Computed values

r2SCAN gives the (100) surface of Ba2InO3F [P4/nmm] (10.4 Å film) an EA of 2.21 eV. r²SCAN+SOC gives a neutral vacancy on the Pt sublattice (V(Pt)) in YPt2Ge [P63/mmc, no. 194] (32-atom cell, chemical potentials of the pure elements) (remark: doubtful: it includes the strain energy of another functional's geometry) an E_f of 1.35 eV. r2SCAN predicts that Sr8RhAu2 [C2/m, no. 12] has an average volume per atom of 41.3 Å³/atom. PBEsol+D3 gives a neutral In-on-As antisite defect (In(As)) (site 1 of 4) in ordered In0.75Ga0.25As [P3m1, no. 156] (32-atom cell, chemical potentials of the pure elements) (remark: doubtful: it includes the strain energy of another functional's geometry) an E_f of 1.72 eV. r²SCAN+D4 gives a neutral vacancy on the Tl sublattice (V(Tl)) in CaTl2O4 [Cmcm, no. 63] (42-atom supercell) (remark: doubtful: the moment doesn't fit the electron count, so bands are partly filled on this k-mesh) a calculated max. energy gap near EF of 0.352 eV and a calculated HOMO-LUMO energy gap ΔEHL of 0.000 eV. r2SCAN predicts that As substituting for Cr in rock-salt CrN [Fm-3m] (1 in 16) (remark: not the ground state; doubtful) has an energy of substitution of 3.66 eV. r²SCAN+rVV10 gives an isolated sheet of RhMnSe4 [P2/m, no. 10] (2-layer slab) a calculated band gap of 0.00 eV. r²SCAN+SOC predicts that BaAl4SeS6 [Pm] (close pair) (remark: doubtful: it includes the strain energy of another functional's geometry) has a pair interaction energy (negative = attractive) of 0.006 eV. AM05 gives Ba5V5O14 [P-3m1, no. 164] a N(E) within ~0.4 eV of EF of 0.391 states/eV per atom, a spin polarisation in the vicinity of the Fermi level of 40.96 % and a maximum site-projected spin moment of 1.683 Bohr magnetons. r2SCAN gives a neutral Pb interstitial in Pb7SSe2Te4 [P1] (28-atom cell, from the pure elements) (remark: doubtful: it includes the strain energy of another functional's geometry) an E_f of 2.73 eV. r²SCAN+rVV10 gives Co incorporated on the Pd sublattice (Co(Pd)) in Ti2PdIn [P4/mmm, no. 123] (1-in-8 replacement) (remark: doubtful: the cell isn't fully relaxed) a N(E) within ~0.4 eV of EF of 0.777 states/eV per atom, a spin polarisation in the vicinity of the Fermi level of 16.41 %, a net μ_spin per cell of 16.17 Bohr magnetons and a maximum site-projected spin moment of 1.562 Bohr magnetons. PET-OMat-S (machine-learned potential) gives the (0001) facet of IrCu2 [P-3m1, no. 164] (6.3 Å thick film) an E_surf of 1.78 J/m². r²SCAN+D3(BJ) gives a neutral vacancy on the Br sublattice (V(Br)) in NbCl2BrI [Immm, no. 71] (30-atom supercell) an average outward displacement of the defect's nearest neighbors of 0.480 Å and a maximum host-atom displacement of 0.548 Å. r²SCAN+rVV10 predicts that ordered In0.75Al0.25Sb [Cm, no. 8] has a calculated max. energy gap near EF of 0.535 eV and a calculated HOMO-LUMO energy gap ΔEHL of 0.535 eV. r2SCAN gives FeCo3 [I4/mmm, no. 139] a transverse elastic wave velocity in the polycrystal of 2.764 km/s and a Debye temperature from elastic wave velocities of 415.3 K. SevenNet-0 (machine-learned potential) gives the (001) facet of Ni5Cu6 [C2/m, no. 12] (10.7 Å thick film) an E_surf of 1.78 J/m². r2SCAN gives a (100)-cut slab of YNi2Sb2 (around 9 Å in thickness, indices relative to the ordered structure's axes, outermost Ni exchanged for Pd) a N(E) within ~0.2 eV of EF of 0.560 states/eV per atom. r2SCAN predicts that S incorporated on the N sublattice (S(N)) (site 1 of 2) in ScHf5N6 [C2/m, no. 12] (1-in-18 replacement) has a N(E) within ~0.4 eV of EF of 0.293 states/eV per atom. r²SCAN+SOC gives a neutral H interstitial in Hf3GaN [Cmcm] (30-atom cell) a N(E) within ~0.4 eV of EF of 0.451 states/eV per atom. r²SCAN+rVV10 gives Bi incorporated on the Hg sublattice (Bi(Hg)) in ordered Mg0.5Hg0.5O [R-3m, no. 166] (1-in-13 replacement) a net μ_spin per cell of 1 Bohr magnetons and a maximum site-projected spin moment of 0.089 Bohr magnetons. HSE12s gives Ba12Al2Zn [I4/m, no. 87] a calculated band gap of 0.00 eV. HSE06 gives Ta substituting for Ti in TiMnPtAl [F-43m] (1 in 8) (remark: doubtful: it includes the strain energy of another functional's geometry) an energy of substitution of 1.62 eV. PET-MAD-S 1.6 (machine-learned potential) predicts that a neutral vacancy on the Sn sublattice (V(Sn)) (5-fold site) in Sr2Rh4Sn3Bi [P-4m2, no. 115] (30-atom cell, chemical potentials of the pure elements) has an E_f of 3.31 eV. PBEsol gives YSO [Cmce] a transverse elastic wave velocity in the polycrystal of 3.419 km/s and a Debye temperature from elastic wave velocities of 449.5 K. SevenNet-0 (machine-learned potential) gives Co2PdPtNi5 [Cm, no. 8] a bulk modulus K of 238 GPa. HSE03 gives the (001) facet of NaCl-type CeO (14.8 Å thick film) a WF of 2.15 eV. LDA predicts that TaPt2 [I4/mmm, no. 139] has an average volume per atom of 15.6 Å³/atom. In experiments on TaPt2 (Cmcm), the volume is 15.90 Å³/atom (diffraction). r2SCAN predicts that the (100) facet of CuNb2O6 [P-1, no. 2] (14.6 Å thick film) (remark: not the ground state) has an E_surf of 0.83 J/m². HSE06 gives the (110) facet of La5AgIn4 [P4/mmm, no. 123] (7.8 Å thick film) a WF of 3.08 eV. PBEsol gives the (001) facet of UWC2 [Pnma, no. 62] (16.5 Å thick film) an E_surf of 3.42 J/m². PBEsol predicts that P substituting for S (site 1 of 6) in Cd7HgS6Te2 [P3m1] (1 in 18) has an energy of substitution of 2.00 eV. PBEsol gives a (110) film of MnFe3PtPd (about 8 Å thick (on the ordered crystal's own axes)) (remark: doubtful) a net magnetization of 1.43 μ_B/atom.